DFT results

tetragonal Zr8Mo (I4/mmm, No. 139)
functional: hybrid DFT (HSE06)
atomic volume: 22 Å³/atom

hexagonal TiPdNiAl (P-6m2, No. 187)
functional: PET-OMat-S (machine-learned potential)
atomic volume: 15 Å³/atom

rhombohedral MoRu3Ge4 (R3, No. 146)
functional: PET-OMat-S (machine-learned potential)
atomic volume: 15 Å³/atom

hexagonal Sc3Zr3VBi2 (P-62m, No. 189)
functional: DFT-PBEsol
atomic volume: 22 Å³/atom

fcc iridium, (110)-plane biaxial strain: -1.5%
functional: GFN1-xTB (tight binding)
atomic volume: 15 Å³/atom
lab value: unstrained Ir (Fm-3m): volume 14.15 Å³/atom (diffraction)

YLa3O6 (R-3)
functional: MACE-MPA-0 (machine-learned potential)
atomic volume: 18 Å³/atom

tetragonal AlTa4W5 (P4/mmm, No. 123)
functional: DFT-PBEsol
atomic volume: 16 Å³/atom

monoclinic WCo2 (C2/m, No. 12)
functional: DFT-PBEsol
atomic volume: 12 Å³/atom

tetragonal NiCu6Zn (P4/mmm, No. 123), (001)-plane biaxial strain: +0.75%
functional: optPBE-vdW
atomic volume: 12 Å³/atom

cubic Mo3Cu (Pm-3n, No. 223)
functional: PET-OMAD-S (machine-learned potential)
atomic volume: 14 Å³/atom

trigonal PdNi4Cu4In3 (P3m1, No. 156), 3 GPa
functional: DFT-PBEsol
atomic volume: 13 Å³/atom

orthorhombic MnCu2 (Immm, No. 71)
functional: PET-OMat-S (machine-learned potential)
remark: doubtful: it relaxed to a cell whose proportions differ from the given one's by over 8%
atomic volume: 13 Å³/atom

CrNi6Bi (P4/mmm)
functional: MACE-MPA-0 (machine-learned potential)
atomic volume: 13 Å³/atom

Ba6Ni5O15 (R32)
functional: DFT-PBEsol
atomic volume: 14 Å³/atom

tetragonal SrHg3Ga (I4mm, No. 107)
functional: DFT (r2SCAN)
atomic volume: 26 Å³/atom

monoclinic Sr2SnH8 (C2/m, No. 12), (001)-plane biaxial strain: +2%
functional: DFT-PBEsol
atomic volume: 15 Å³/atom

monoclinic Rb2PbCl4 (C2/m, No. 12)
functional: WC
atomic volume: 32 Å³/atom

hexagonal Cu7Ag (P-6m2, No. 187), (10-10)-plane biaxial strain: -1.5%
functional: DFT (r2SCAN)
atomic volume: 12 Å³/atom

monoclinic tungstic oxide (P2_1/c, No. 14)
functional: DFT-PBEsol
atomic volume: 14 Å³/atom
lab value: WO3 (P4/nmm): volume 13.83 Å³/atom (diffraction)

rhombohedral SnIn2Se4 (R-3m, No. 166), R-3m ordering, 20% unlike pairs
functional: r2SCAN+rVV10
atomic volume: 26 Å³/atom

tetragonal NbAg8 (I4/mmm, No. 139)
functional: r2SCAN-L
atomic volume: 18 Å³/atom

Ti3MnPd4 (P4/mmm), -0.8% biaxial strain in the (001) plane
functional: SG4
atomic volume: 14 Å³/atom

rhombohedral Ga5P2BiSb2 (R3m, No. 160)
functional: DFT-PBEsol
atomic volume: 26 Å³/atom

cubic cadmium(II) oxide (Fm-3m, No. 225), uniaxial strain ∥ [001]: -4.5%
functional: DFT-PBEsol
atomic volume: 13 Å³/atom
lab value: unstrained CdO (Fm-3m): volume 12.95 Å³/atom (diffraction)